Q: What does r2SCAN+rVV10 give for RbSO2F (P21/m)?
A: The volume is 18 Å³ per atom.
Experiment gives it a volume of 19.16 Å³/atom (diffraction).

Q: What does DFT-r2SCAN give for Sc2Ti4O9 (P-3c1)?
A: The volume is 11 Å³ per atom.

Q: What does DFT-r2SCAN give for YMgGa (P-62m)?
A: The volume is 22 Å³ per atom.
When it is measured, the volume is 22.47 Å³/atom (293 K, diffraction).

Q: What does DFT-r2SCAN give for ScTi3N4 (Cmmm)?
A: The volume is 10 Å³ per atom.

Q: What does DFT-r2SCAN give for L12 Fe3Ga (Pm-3m)?
A: The volume is 12 Å³ per atom.
When it is measured, the volume is 12.67 Å³/atom (diffraction).

Q: What does DFT-r2SCAN give for Hf2N (P42/mnm)?
A: The volume is 15 Å³ per atom.

Task: estimate the DFT-r2SCAN result for ScZr3Sb2 (I4mm).
Answer: volume 23 Å³ per atom

Q: What does DFT-r2SCAN give for alumotantite (AlTaO4)?
A: The volume is 10 Å³ per atom.
Measurements on AlTaO4 (Pbcn) find a volume of 10.06 Å³/atom (diffraction).

Q: What does DFT-PBEsol give for V5Se4 (I4/m)?
A: The volume is 15 Å³ per atom.

Q: What does DFT-r2SCAN give for CuZn3 (P63/mmc)?
A: The volume is 13 Å³ per atom.

Q: What does DFT-r2SCAN give for Ta5Sb4 (I4/m)?
A: The volume is 21 Å³ per atom.
In the lab, it shows a volume of 20.62 Å³/atom (293 K, diffraction).

Task: estimate the r2SCAN+rVV10 result for In7GaP8 (F-43m).
Answer: volume 25 Å³ per atom

Task: estimate the DFT-r2SCAN result for Zr3Pd4Bi4 (I-42m).
Answer: volume 24 Å³ per atom

Q: What does r2SCAN+rVV10 give for LaBN2 (P-1)?
A: The volume is 13 Å³ per atom.
Measurements on it find a volume of 12.64 Å³/atom (diffraction).

Task: estimate the r2SCAN+rVV10 result for NiAs-type NiTe.
Answer: volume 18 Å³ per atom
In the lab, it shows a volume of 18.45 Å³/atom (diffraction).

Q: What does DFT-r2SCAN give for CdBe2Te3 (Cc)?
A: The volume is 26 Å³ per atom.

Q: What does DFT-r2SCAN give for HfTaRe2 (Fm-3m)?
A: The volume is 17 Å³ per atom.

Q: What does DFT-r2SCAN give for Ti2AlN MAX phase?
A: The volume is 13 Å³ per atom.

Q: What does DFT-r2SCAN give for Sr3GeO (Pnma)?
A: The volume is 26 Å³ per atom.
Measurements on it find a volume of 25.73 Å³/atom (diffraction).

Task: estimate the r2SCAN+rVV10 result for BaCaGeS4 (P21/m).
Answer: volume 25 Å³ per atom

Q: What does DFT-r2SCAN give for Ca2Ga2Se2S3 (Pbca)?
A: The volume is 25 Å³ per atom.

Task: estimate the DFT-r2SCAN result for FeGa3 (P42/mnm).
Answer: volume 16 Å³ per atom
When it is measured, the volume is 16.07 Å³/atom (diffraction).

Task: estimate the DFT-r2SCAN result for ZrPdGe (Pnma).
Answer: volume 17 Å³ per atom

Task: estimate the r2SCAN+rVV10 result for Cu2BeGeSe4 (I-42m).
Answer: volume 20 Å³ per atom